Simulation summary

1. 1T-PdSe2: rev-vdW-DF2 calculated density 7.355 g/cm³, avg. NN distance r_NN 2.542 Å, unit-cell edge length a 3.779 Å, cell parameter along the c axis 4.825 Å, minimum pair distance r_min around Pd sites 2.542 Å [observed: PdSe2 (distorted pyrite-type orthorhombic, Pbca): density 6.77 g/cm³]
2. LaFe2P2 [No. 139]: DFT (PBEsol) calculated density 6.788 g/cm³, avg. NN distance r_NN 2.367 Å, unit-cell edge length a 3.785 Å, cell parameter along the c axis 10.67 Å, mean distance between the lanthanum site and the 22 closest atoms 3.350 Å [observed: a = 3.838, c = 11.006 Å (295 K)]